First-principles data

At the r²SCAN level, Pt6GaBi (P4/mmm) shows a volume of 16 Å³ per atom.
At the PBE level, Zn4SnSiO8 (F-43m) shows a volume of 11 Å³ per atom.
According to r2SCAN+rVV10, TaB2 (P6_3/mmc) has a volume of 10 Å³ per atom. Experimentally, TaB2 (P6/mmm) has a volume of 8.90 Å³/atom (diffraction).
According to optB88-vdW, Ag (Fm-3m) has a volume of 18 Å³ per atom. Experiment gives it a volume of 17.06 Å³/atom (diffraction).
According to GFN1-xTB (tight binding), InGaP2 (Pmn2_1) (under biaxial strain of -2.25% in the (001) plane) has a volume of 24 Å³ per atom.
According to PBE, SiGe2 (Pnnm) has a volume of 19 Å³ per atom.
At the PET-OMAD-S (machine-learned potential) level, D023 ZrAl3 (I4/mmm) (at 2.5 GPa) shows a volume of 17 Å³ per atom. Measurements on ZrAl3 (I4/mmm) at ambient pressure find a volume of 17.26 Å³/atom (diffraction).
According to LDA, AgAlSSe (R3m) has a volume of 22 Å³ per atom.
At the r²SCAN level, CdBiS2Br (C2/m) shows a volume of 25 Å³ per atom. In the lab, it shows a volume of 24.94 Å³/atom (293 K, diffraction).
At the MACE-MPA-0 (machine-learned potential) level, MgCl2 (P4_2/mnm) (under biaxial strain of +2% in the (001) plane) shows a volume of 23 Å³ per atom. As measured, unstrained MgCl2 (P-3m1) has a volume of 22.68 Å³/atom (diffraction).
According to PBEsol, CdZn4S5 (P3m1) has a volume of 20 Å³ per atom.
At the vdW-DF-cx level, NaLiFe2F6 (Amm2) (no spin) shows a volume of 10 Å³ per atom.
According to r²SCAN, h-ScN (P6_3/mmc) has a volume of 13 Å³ per atom. Experimentally, ScN (Fm-3m) has a volume of 10.94 Å³/atom (diffraction).
According to PBE, HfSnS4 (P-4m2) has a volume of 22 Å³ per atom.
At the PBEsol level, Co3Pd (P4/mmm) shows a volume of 12 Å³ per atom.
According to PBE+D3(BJ), W2S3Se (Cm) has a volume of 18 Å³ per atom.
According to LDA, In2AlAs2P (P3m1) (at 3 GPa) has a volume of 24 Å³ per atom.
According to PET-OMat-S (machine-learned potential), TiNb3Ru8Al4 (R-3m) (under biaxial strain of +2.4% in the (0001) plane) has a volume of 15 Å³ per atom.
At the MACE-MPA-0 (machine-learned potential) level, Ti2SiO6 (C2) (-1% uniaxial strain along [001]) shows a volume of 17 Å³ per atom.
According to PET-OMat-S (machine-learned potential), CsBaSb4 (Pm) (+0.5% biaxial strain in the (100) plane) has a volume of 42 Å³ per atom.
At the PBEsol level, V3PdCu3In (P4mm) shows a volume of 14 Å³ per atom.
According to PET-MAD-S 1.6 (machine-learned potential), Cu2FCl (P4/mmm) has a volume of 14 Å³ per atom.
At the MACE-MPA-0 (machine-learned potential) level, Co3Ni4Cu3 (P3m1) (+1% biaxial strain in the (0001) plane) shows a volume of 11 Å³ per atom.
According to Tersoff (force field), Ge3Si7 (R3m) (under biaxial strain of -1.5% in the (0001) plane) has a volume of 20 Å³ per atom.